Computed values

Calculations on L10 CdPt with LAK (remark: not checked against measurements) yield a (ρ₀λ)_a, constant mean free path of 12.5 ×10⁻¹⁶ Ω m², a resistivity–mean free path product for transport along c, constant-λ approximation of 9.49 ×10⁻¹⁶ Ω m² and a (ρ₀λ)_avg, average over transport directions, constant mean free path of 11.3 ×10⁻¹⁶ Ω m².

Calculations on the gas-phase dissociative electron attachment e⁻ + Ti(vinyl)(OMe)3 → Ti(OMe)3 + C2H3⁻ with PBE0-D3(BJ)//ωB97X-D3(BJ) (remark: not checked against measurements) yield a thermochemical onset at 0 K of 2.15 eV.

Calculations on the Mg_Si defect in 4H-carborundum (P6₃mc, #186) (4H polytype, charge -1, spin 1/2, on the quasi-cubic site of Si, about Cs symmetry, nucleus: C with 3 Si at 1.82 to 1.83 Å and 1 Mg at 2.08 Å, 3.45 Å from the atom with the most spin, mean of 2 alike) with DD-PBE0 on HSE06 geometries yield an isotropic HFCC for ¹³C of 5.43 MHz, an anisotropic ¹³C HFC A_aniso (A∥ = A_iso + 2A_aniso) of 7.46 MHz and a local spin population from Voronoi analysis of 0.072 electrons.

With hybrid DFT (HSE06), we obtain for the Tiᵢ defect in diamond cubic elemental silicon (Fd-3m, #227) (charge +1, spin 3/2, about Td symmetry, nucleus: Si with 4 Si at 2.36 Å, 8.06 Å from the atom with the most spin, mean of 24 alike) a local spin population from Voronoi analysis of 0.002 electrons.

Calculations on the Mo-O pair (Mo on Cu's site and interstitial O) in cubic copper (Fm-3m, #225) (separated by 4.12 Å, 1 host atom adjacent to both, 6 Cu around O, 108-site supercell) with RPBE on rescaled r²SCAN geometries (remark: not checked against measurements) yield a binding energy of the complex (positive if association is favoured) of 0.072 eV.

Calculations on the gas-phase dissociative ionization e⁻ + ZrCl4(PMe3) → ZrCl3(PMe3)⁺ + Cl + 2 e⁻ with ωB97M-V//ωB97X-D3(BJ) (remark: not checked against measurements) yield a thermochemical onset at 0 K of 10.60 eV.

Calculations on RhCl(CO)₂(ads) → Rh(CO)₂(ads) + Cl(ads) on Rh(111) at a Cl precoverage of 6.0 nm⁻² (simulation cell of 1.01 nm² in the surface plane) with r²SCAN+rVV10//rev-vdW-DF2 (remark: the same calculation in rev-vdW-DF2 missed its lab check on clean surfaces' barriers; an adsorbed state may be short-lived; no saddle, and the path may rise further; the slab's lower magnetic state isn't used) yield a top of the proposed energy profile, referenced to the adsorbed reactant of 2.39 eV.

With PBEsol on r²SCAN+rVV10 geometries, we obtain for a substrate-free HfO₂ film 6 cation layers thick, cut parallel to the (101) plane of the tetragonal P42/nmc crystal (indexed on a 3.6 × 3.6 × 5.2 Å cell, 1×2 cell, bare, doped with 2 Al for Hf and 1 O vacancy per 89 Å² cell, dopants in the second cation layer) (remark: the same calculation in r2SCAN+rVV10 missed its lab check; the doped film is only metastable; the doped film is only metastable with the dopants in the middle) an E_seg (referenced to the film center, negative if favorable) of -0.512 eV per Al.

Experiment gives Re2C (P63/mmc) a = 2.842, c = 9.858 Å (powder XRD). With RPBE, we obtain for hexagonal Re₂C (P6₃/mmc, #194) a cell parameter a of 2.8692 Å and a c of 9.9275 Å.

Calculations on the unimolecular decomposition of CrI₂(g) to CrI(g) and I(g) with PBE0-D3(BJ)//ωB97X-D3(BJ) (remark: not checked against measurements) yield a bond strength (BDE, 0 K) of 2.44 eV.

Calculations on a C atom (bonded to F and 2 C, and to Hf of the surface) of intact adsorbed hexafluorobutadiene on (-111)-oriented monoclinic HfO₂ after surface hydroxylation (2.3 × 10¹⁴ terminal and 2.3 × 10¹⁴ bridging OH groups/cm²) (coverage 0.76 × 10¹⁴ cm⁻²) with r²SCAN ΔSCF on r²SCAN+rVV10 geometries (remark: its lab check passed, but had no case like this; a bond of the surface opens) yield a C 1s core-level binding energy (CLBE, from the surface's pre-adsorption vacuum level, aligned to one measured peak) of 290.86 eV.

Calculations on the reaction O-H* + Ru(tmm)(CO)3 → O-Ru(CO)3(tmm·H)* (Ru(tmm)(CO)3 = tricarbonyl(trimethylenemethane)ruthenium) at a full inhibitor layer of ethanol (bound by EtOH + OH* → C2H5O* + H2O; 5.4 per nm²), less one molecule per cell, on amorphous Al2O3 with 7.2 OH per nm² (1.11 nm² cell) with rev-vdW-DF2//r²SCAN+rVV10 (remark: not checked against measurements; one patch of a glass that a learned potential made; the slab has a lower form) yield a TS energy relative to separated reactants of 2.20 eV, an energy barrier with respect to the adsorbed state of 2.86 eV, a change in transition-state energy due to the inhibitor (inhibited − uninhibited, most favorable site on each) of 1.50 eV and a final-state energy with products adsorbed, relative to reactants at infinite separation of 1.63 eV.

With ωB97M(2)//PBE0-D3(BJ), we obtain for the gas-phase reaction Mo(thd)3 + NH3 → Mo(NH2)(thd)2 + Hthd (thd: 2,2,6,6-tetramethyl-3,5-heptanedionato) (remark: not checked against measurements) a heat of reaction at 298 K (ΔH, negative if exothermic) of 176.3 kJ mol⁻¹.

Calculations on Nb on Si's site in GeSi3 (P-4m2) (an ordered alloy, on the 2g site with 2 Si + 2 Ge neighbours at a mean 2.38 Å) with DD-RSH-CAM (remark: less sure for a partly filled d or f shell; a charge may not be stable; this method missed its lab check) yield a (+/0) charge transition level above the VBM of 0.41 eV, a (+/0) charge transition level below the CBM of 0.48 eV, a (0/-) charge transition level above the VBM of 0.56 eV and a (0/-) charge transition level below the CBM of 0.34 eV.

Calculations on gaseous SnCl3(NSi2H6)⁻ (doublet, anion of: trichloro(disilylamido)tin) with ωB97X-D3(BJ) yield a Hirshfeld charge on Sn of 0.41 e, a least positive Hirshfeld charge at a single Cl center of -0.33 e, a Hirshfeld charge of the most positive chlorine atom of -0.29 e, a Hirshfeld charge on the disilylamido ligand of -0.48 e, a Hirshfeld spin density on Sn of 0.47 and a lowest spin population on an individual chlorine atom from Hirshfeld analysis of 0.09.

Calculations on CH₂OH(ads) → HCHO(ads) + H(ads) on Si-terminated NbSi₂(10-12) with harmonic transition-state theory on rev-vdW-DF2 (remark: this method missed its lab check on barriers; the surface itself rearranges) yield a log10 of the reverse rate constant in s⁻¹ at 300 °C, per site at unit coverages of 1.0.

With LAK on r²SCAN geometries, we obtain for a Zn atom (bonded to 4 O and 1 H; to 4 O without the defect; 1.63 Å from the defect) at an O vacancy holding one H (charge +1; as H on metal; the missing O was bonded to 1 Ga and 3 Zn; nearest metals Zn at 1.7 Å, Zn at 1.8 Å, Zn at 2.6 Å, Ga at 3.2 Å and Ga at 3.2 Å) in amorphous Ga-Zn mixed oxide with a molar Ga-to-Zn ratio of 1:1 (remark: such values missed their lab check; a learned potential made the glass; includes a lasting rearrangement of the glass) a QCC C_Q for Zn-67 of 10.7 MHz.

With RPBE//rev-vdW-DF2, we obtain for the surface reaction CHNH₂_ads → CNH₂_ads + H_ads on single-crystal Ni(111) (remark: not checked against measurements) a reaction energy with each species adsorbed separately of -0.71 eV.

With DFT (r2SCAN), we obtain for a Si dangling bond (backed by two O and one Si) with added Cl near the interface of SiO2 on Si(110) (1.4 Å into the amorphous SiO2 from interface 1) (remark: one site in one model; shallow levels aren't counted; a lower structure may be missing) a stable charge q for E_V ≤ E_F ≤ E_C of Si of 0.00 e.

With r²SCAN+rVV10, we obtain for a lone Ir ad-atom on W(110) a d_TS(ad–W), shortest, lowest-barrier hop of 2.38 Å, a Δz from the clean surface's topmost atom, at the saddle point of the hop with the lowest activation energy of 1.89 Å, a Bader charge at the transition state of the lowest-barrier hop of -0.83 e and an unsigned Hirshfeld spin moment of the adatom in the transition state for the easiest hop of 0.00 μ_B.

With HSE06-D3(BJ)//r²SCAN+rVV10, we obtain for an inhibitor layer of trimethoxy(phenyl)silane (bound by SiPh(OMe)3 + H* → SiC8H11O2* + CH4O) on amorphous Si3N4 with 4.3 NH2 and 4.3 NH per nm² (1.16 nm² cell) (remark: r2SCAN+rVV10 missed its lab check on layers' densities and losses; one patch of a glass that a learned potential made; the slab has a lower form; this layer may not form) a reaction energy per molecule for raising the grafting density from 0 to 0.9 nm⁻² of -0.74 eV, a reaction energy per molecule for raising the grafting density from 0.9 to 1.7 nm⁻² of -0.55 eV and a reaction energy per molecule for raising the grafting density from 1.7 to 2.6 nm⁻² of 0.47 eV.

With DFT (r2SCAN), we obtain for C on O's site in Cu2O (Pn-3m) (remark: this charge state isn't settled) a net atomic charge of C from Bader analysis, defect charge state 0 of -0.86 e.

With optB88-vdW//r²SCAN+rVV10, we obtain for SiH4 adsorbed on dehydrated a-SiO₂ (1.4 free OH nm⁻², strained and exposed Si) (lateral cell area: 1.45 nm²) (remark: not checked against measurements; one patch of a glass that a learned potential made; the slab has a lower form) a ΔE_ads for the molecularly adsorbed state (negative = stable) of -0.43 eV.

Calculations on vacancy-mediated migration of Ru in tetragonal TaTiN₂ (I4₁/amd, #141) (ordered compound, not a random alloy, X_N–V_N pair (X = migrating atom)) with RPBE on r²SCAN geometries (remark: the same calculation in r2SCAN missed its lab check; diffusion in real samples may be far faster) yield an E_a for diffusion, equilibrium c_v, vs. N₂ of 2.83 eV.